Highest zone-center phonon (calculated without LO-TO splitting): theory against experiment

### rock-salt KCl (Fm-3m)
| source | value | notes |
|---|---|---|
| PBEsol | 139.2 cm⁻¹ | calculated |
| PBE | 126.4 cm⁻¹ | calculated |
| LDA | 162.4 cm⁻¹ | calculated |
| measured | 145.4 cm⁻¹ | - |

### orthorhombic NdFeO3
| source | value | notes |
|---|---|---|
| r2SCAN+U | 659 cm⁻¹ | calculated |
| r2SCAN | 636 cm⁻¹ | calculated |
| measured | 647.5 cm⁻¹ | single crystal, 300 K, polarized Raman |

### MgCr2O4 (Fd-3m)
| source | value | notes |
|---|---|---|
| PBEsol+U | 661 cm⁻¹ | calculated |
| r2SCAN+U | 682 cm⁻¹ | calculated |
| measured | 684 cm⁻¹ | single crystal, Raman |

### Cs2UBr6 (Fm-3m)
| source | value | notes |
|---|---|---|
| r2SCAN+U | 187 cm⁻¹ | calculated |
| measured | 197 cm⁻¹ | A1g mode |